DFT results

- Mo2Ni9O16 in C2/m, No. 12: r2SCAN+U average volume per atom 10.9 A^3/atom
- Ag3F13 in P1, No. 1: DFT (PBE) average volume per atom 17.8 A^3/atom
- Cr3Zn3O8 in R-3m, No. 166: r2SCAN+U average volume per atom 10.4 A^3/atom
- V3TiCrN5 in Imm2, No. 44: DFT (PBE) average volume per atom 8.7 A^3/atom
- CePtSi2 in Cmcm: r2SCAN meta-GGA average volume per atom 19.0 A^3/atom [observed: volume 18.99 Å³/atom (diffraction)]
- CaAuP in P63/mmc: r2SCAN meta-GGA average volume per atom 20.8 A^3/atom [observed: volume 20.47 Å³/atom (diffraction)]
- Gd2MoO4N in C2/m: DFT (PBE) average volume per atom 14.2 A^3/atom
- Nb2CP in P6_3/mmc, No. 194: DFT (PBE) average volume per atom 13.7 A^3/atom
- ZnCd3Pt in P2_13, No. 198: r2SCAN+rVV10 average volume per atom 17.5 A^3/atom
- CoSrGe2O6 in P6_3, No. 173: r2SCAN+U average volume per atom 12.9 A^3/atom
- SiAs2S4 in P-421m: r2SCAN+rVV10 average volume per atom 25.5 A^3/atom
- CrNa3P2 in Ibam, No. 72: r2SCAN+rVV10 average volume per atom 21.6 A^3/atom